First-principles data

ordered Mg0.25Zn0.75S [P3m1, #156] by DFT (PBEsol) -> volume per atom 20.0 Å³/atom
Sn2Ge4Se2TeS3 [Cm, #8] by MACE-MPA-0 (machine-learned potential) (remark: doubtful: the cell and its end members may not have kept one structure) -> enthalpy of mixing ΔH_mix from the P3m1 end members SnGe2SeTe2 and SnGe2SeS2 4.571 meV per atom
LaAuZn2Sn [Imm2, #44] by r2SCAN meta-GGA -> mass per unit volume 8.902 g/cm^3, mean nearest-neighbour distance 2.733 Å, a 4.470 Å, lattice parameter b 4.471 Å, lattice parameter c 10.93 Å, mean Sn-site bond distance (CN = 5) 2.725 Å
KHCl2 [I4/mcm] by r2SCAN+D3(BJ) -> calculated band gap E_g 6.41 eV
Li2Te [P4/nmm, #129] by SG4 -> heat of formation -0.94 eV per atom [measured: Li2Te (Fm-3m): formation enthalpy -355.64 kJ/mol (298.15 K)]
Y2AgC [R-3m] by MACE-MPA-0 (machine-learned potential) -> Voigt–Reuss–Hill shear modulus 29.54 GPa, Hill Young's modulus E_H 76.94 GPa, single-crystal elastic constant C11 127.2 GPa, single-crystal elastic constant C12 48.32 GPa, single-crystal elastic constant C13 42.61 GPa, single-crystal elastic constant C33 79.10 GPa
Zn2Y6Ga3Si [I4mm, #107] by HSE06 hybrid DFT -> calculated band gap E_g 0.00 eV
AuPS2 [Cm, #8] by r2SCAN+D3(BJ) (remark: doubtful) -> electron band mass 0.37 mₑ
YTaN2 [P6_3/mmc, #194] by MS-B86bl -> volume per atom 12.1 Å³/atom
2H-MoTe2 [P6_3/mmc, #194], [0001] axis strained uniaxially by +2% by r2SCAN+rVV10 -> lowest q = 0 optical phonon frequency ν_opt (minus sign if imaginary) 20.62 cm⁻¹, directionally averaged lattice thermal conductivity κ_L at 300 K 18.59 W/(m·K), lattice thermal conductivity perpendicular to the c axis at 300 K 27.13 W/(m·K), directionally averaged lattice thermal conductivity at 300 K without isotope scattering 19.84 W/(m·K) [measured: unstrained MoTe2 (P63/mmc): thermal conductivity 2.5 W/(m K) (single crystal, along c, 300 K, TDTR), thermal conductivity 19 W/(m K) (single crystal, in the basal plane, 300 K, beam-offset TDTR)]
Sc2AsS [R-3m, #166] by DFT (PBEsol) -> heat of formation -1.74 eV per atom
Ti4AgZn [P4/mmm] by MACE-MPA-0 (machine-learned potential) (remark: doubtful: it relaxed to a cell whose proportions differ from the given one's by over 8%) -> lowest q = 0 optical phonon frequency ν_opt (minus sign if imaginary) 78.81 cm⁻¹
CaAl3Zn [I4mm, #107], at the lattice parameters of CaMg3Zn by HSE06 hybrid DFT -> calculated band gap E_g 0.00 eV
ordered Na0.5Li1.5SnO3 [P1, #1] by HSE06 hybrid DFT -> calculated band gap E_g 4.02 eV
Hf2InC MAX phase [P63/mmc] by MS0 -> volume per atom 17.3 Å³/atom
WTaSi2C4 [P3m1, #156] by r2SCAN meta-GGA -> heat of formation 0.04 eV per atom
W3VGeSi7 [P4mm] by PET-MAD-S 1.6 (machine-learned potential) -> lowest q = 0 optical phonon frequency ν_opt (minus sign if imaginary) 87.48 cm⁻¹
FrGaO2 [I-42d] by AM05 -> electron band mass 0.27 mₑ
YZrZnCd [I4/mmm, #139] by r2SCAN meta-GGA -> DOS within ~0.4 eV of E_F 0.775 states/eV per atom, max. Γ phonon freq. (computed cell) 189.9 cm⁻¹, enthalpy of mixing ΔH_mix from the P4/mmm end members YZrZn2 and YZrCd2 29.24 meV per atom
Ba2AgAs [R-3m, #166] by DFT (PBEsol) -> Voigt–Reuss–Hill shear modulus 11.75 GPa, Hill Young's modulus E_H 30.08 GPa, single-crystal elastic constant C11 43.24 GPa, single-crystal elastic constant C12 14.08 GPa, single-crystal elastic constant C13 17.68 GPa
VTaP2 [Imm2, #44], at the lattice parameters of VMoP2 by DFT (PBEsol) -> DOS within ~0.2 eV of E_F 0.201 states/eV per atom, average electron speed at the Fermi level 2.783 10⁵ m/s, Drude plasma energy ħω_p averaged over directions 1.668 eV, direction-averaged ρλ 76.05 10⁻¹⁶ Ω m²
Sc4TiNbIn6 [I4/mmm, #139] by r2SCAN meta-GGA (remark: doubtful: two programs disagree under PBEsol) -> magnetic moment per atom 0.19 μ_B/atom
Ag2GaBSe2S2 [C2, #5] by DFT-LDA -> heat of formation -0.37 eV per atom
Pt2CuGa [Cmmm, #65] by DFT (PBEsol) -> B_0 218 GPa
SrMgAu2Si2 [P-3m1] by r2SCAN+SOC -> heat of formation -0.55 eV per atom
ordered In0.4Ga0.2Al0.4Sb [Imm2, #44] by DFT (PBEsol) -> lowest q = 0 optical phonon frequency ν_opt (minus sign if imaginary) 37.82 cm⁻¹
Nb6RhGa [Pm-3, #200] by PET-OMat-S (machine-learned potential) -> heat of formation -0.23 eV per atom
Sr2RuRhFe2Si4 [C222, #21] by PBEsol+DMFT -> maximum long-time d-shell magnetic moment in the paramagnetic phase 0.435 Bohr magnetons, max. instantaneous d moment 1.763 Bohr magnetons, m*/m_band 1.375
Cs2MgI2Cl2 [I4/mmm, #139], [100] axis strained uniaxially by -2.25% by HISS -> calculated E_g (direct) 5.035 eV, strain energy per atom 1.199 meV per atom, uniaxial stress (+ tensile, − compressive) -0.466 GPa
AgCuIn2S4 [I-42m, #121] by r2SCAN meta-GGA -> heat of formation -0.62 eV per atom
TiAlSi [P-62m, #189] by AM05 -> DOS within ~0.2 eV of E_F 0.825 states/eV per atom
Ta7W [Cmmm, #65] by r2SCAN meta-GGA -> volume per atom 17.7 Å³/atom